{"compound": "WIr3Co2", "space_group": "C2/m", "system": "(110) surface, 10.1 Å film", "method": "HSE", "work function [eV]": 4.64}
{"compound": "BaCa2Br6", "space_group": "P-31m", "system": "(11-20) surface, 11.0 Å film", "method": "r²SCAN+D3(BJ)+SOC", "electron affinity [eV]": 2.24}
{"compound": "KLaHfZrO6", "space_group": "Cm", "method": "GGA-PBEsol", "remark": "doubtful: the cell and its end members may not have kept one structure", "energy of mixing from KLaZr2O6 and KLaHf2O6 in the C2/m structure [meV/atom]": 0.174}
{"compound": "Cs2TeI4", "space_group": "I4/mmm", "system": "Vac(Cs)^0 center, cell size N_atoms = 28", "method": "PBEsol+D3(BJ)", "net spin moment of the cell [μB]": 1, "largest spin moment on one atom [μB]": 0.069}
{"compound": "BaPdRhGe2", "space_group": "I-4m2", "method": "r²SCAN", "lattice constant a [Å]": 4.162, "lattice constant c [Å]": 12.72}
{"compound": "Fe3B", "space_group": "Pnma", "system": "(010) surface, 6.5 Å film", "method": "HSE", "remark": "doubtful: it includes the strain energy of another functional's geometry", "surface energy [J/m²]": 2.42}
{"compound": "FeCoN2", "space_group": "P-4m2", "method": "LDA", "density of states within about 0.4 eV of the Fermi level [states/eV per atom]": 0.603, "energy of mixing from CoN and FeN in the F-43m structure [meV/atom]": -21.18}
{"compound": "IrPdGe", "space_group": "P4/nmm", "system": "Co(Ir) center, 1 in every 8 substituted", "method": "GGA-PBEsol", "density of states within about 0.4 eV of the Fermi level [states/eV per atom]": 0.756, "spin polarisation near the Fermi level [%]": -9.93, "net spin moment of the cell [μB]": 0.876, "largest spin moment on one atom [μB]": 0.644}
{"compound": "As2Se3", "space_group": "C2/m", "measured": "a = 13.37, b = 3.73, c = 9.31 Å (powder, diffraction, on the paper's own axes); As2Se3 (amorphous): density = 4.55 g/cm³", "method": "HSE06+D3", "density [g/cm³]": 5.236, "mean distance to the nearest neighbour [Å]": 2.404, "lattice constant a [Å]": 13.57, "lattice constant b [Å]": 3.690, "lattice constant c [Å]": 10.58, "β of the conventional cell [°]": 112.1}
{"compound": "ordered Al2Se2Te0.5S0.5", "space_group": "Pmm2", "method": "r²SCAN", "volume [Å³ per atom]": 28.0}
{"compound": "SrSiV2O8", "space_group": "P-3", "system": "Cu(i)^0 center, 36-atom simulation cell, with respect to the elemental phases", "method": "r²SCAN", "defect formation energy [eV]": 2.27}
{"compound": "ordered Sn0.5Ge0.5", "space_group": "R3m", "system": "Vac(Ge)^0 center (site 1 of 4), cell size N_atoms = 32", "method": "rSCAN", "density of states within about 0.4 eV of the Fermi level [states/eV per atom]": 0.165}
{"compound": "FePt5", "space_group": "P4/mmm", "system": "(1 1 0) surface plane, 5.8 Å thick layer", "method": "GGA-PBEsol", "net moment [μB per atom]": 0.64}
{"compound": "Sc2SnAs", "space_group": "R-3m", "system": "Lu(Sc) center, 1 in every 14 substituted", "method": "HSE", "density of states within about 0.4 eV of the Fermi level [states/eV per atom]": 0.292}
{"compound": "NiSiSe", "space_group": "Pca2_1", "system": "(1 0 0) surface plane, 8.5 Å thick layer", "method": "PBEsol+U", "remark": "doubtful: it includes the strain energy of another functional's geometry", "surface energy [J/m²]": 0.71}
{"compound": "PdNiSn4", "space_group": "P4/mmm", "method": "GGA-PBEsol", "volume [Å³ per atom]": 21.1}
{"compound": "arsenopyrite-type FeAsSe", "system": "(0 1 0) surface plane, 5.8 Å thick layer", "method": "LDA", "electron affinity [eV]": 4.66}
{"compound": "TlCdCrCl6", "space_group": "P312", "method": "HSE12", "mean electron mass [electron masses]": 1.38}
{"compound": "Ga5AlAs4Sb2", "space_group": "Pmm2", "system": "In(Ga) center (site 2 of 5), 1 in every 10 substituted", "method": "r²SCAN", "calculated widest gap near the Fermi level [eV]": 0.539, "calculated gap between filled and empty levels [eV]": 0.539}
{"compound": "BaMgAu", "space_group": "P4/nmm", "system": "(1 0 1) surface plane, 15.9 Å thick layer", "method": "r²SCAN", "work function [eV]": 3.25}
{"compound": "Y2RuNi3P4", "space_group": "P-4m2", "system": "Vac(P)^0 center (site 1 of 3), cell size N_atoms = 30", "method": "optB86b-vdW", "density of states within about 0.4 eV of the Fermi level [states/eV per atom]": 0.520}
{"compound": "Ba4PBiO", "space_group": "I4mm", "method": "GGA-PBEsol", "energy of formation [eV per atom]": -1.50}
{"compound": "Ta4MoVC6", "space_group": "C2/m", "system": "(110) surface, 8.8 Å film", "method": "HSE", "calculated band gap [eV]": 0.00}
{"compound": "Ag3Te2", "space_group": "P-42_1m", "method": "PET-OMAD-S (machine-learned potential)", "lowest optical phonon at the zone centre (negative if imaginary) [cm⁻¹]": 42.90}
{"compound": "PtAg3", "system": "(11-20) film, approximately 8 Å thick, {110} in cubic notation", "method": "HSE", "remark": "doubtful", "density of states within about 0.2 eV of the Fermi level [states/eV per atom]": 0.289}
{"compound": "Pd6CoAl2", "space_group": "Fmmm", "method": "r²SCAN", "net moment [μB per atom]": 0.28}
{"compound": "KInBr3", "space_group": "P-3", "system": "Ca substituting for K (9-fold site), 1 in 8", "method": "r²SCAN+D3(BJ)-ATM", "net spin moment of the cell [μB]": 1, "largest spin moment on one atom [μB]": 0.222}
{"compound": "NdSc3O8", "space_group": "Cm", "method": "HSE", "remark": "doubtful: it includes the strain energy of another functional's geometry", "energy of mixing from ScO2 and NdO2 in the C2/m structure [meV/atom]": 59.60}
{"compound": "BaSrPtGe", "space_group": "R3m", "system": "Ga(Ge) center, 1 in every 7 substituted", "method": "r²SCAN+SOC", "density of states within about 0.4 eV of the Fermi level [states/eV per atom]": 0.739}
{"compound": "ordered CdS0.5Se0.5", "space_group": "Pmm2", "system": "Vac(Se)^0 center (site 2 of 2), cell size N_atoms = 24", "method": "HSE", "calculated widest gap near the Fermi level [eV]": 1.525, "calculated gap between filled and empty levels [eV]": 1.525}
{"compound": "Sc3RuGa2Al3", "space_group": "P-62m", "method": "GGA-PBEsol", "density of states within about 0.4 eV of the Fermi level [states/eV per atom]": 0.571, "shear modulus (Hill average) [GPa]": 68.24, "Young's modulus (Hill average) [GPa]": 168.5, "elastic constant C11 [GPa]": 181.1, "elastic constant C12 [GPa]": 58.65, "elastic constant C13 [GPa]": 73.22}
{"compound": "Ca3Ag6SnSi5", "space_group": "Fmm2", "method": "PET-MAD-S 1.6 (machine-learned potential)", "shear modulus (Hill average) [GPa]": 34.56, "Young's modulus (Hill average) [GPa]": 89.82, "highest zone-centre vibration of the computed cell [cm⁻¹]": 440.3, "energy of mixing from CaAg2Si2 and CaAg2Sn2 in the I4/mmm structure [meV/atom]": 14.99, "Poisson's ratio (Hill average)": 0.299, "longitudinal speed of sound in a polycrystal [km/s]": 4.604}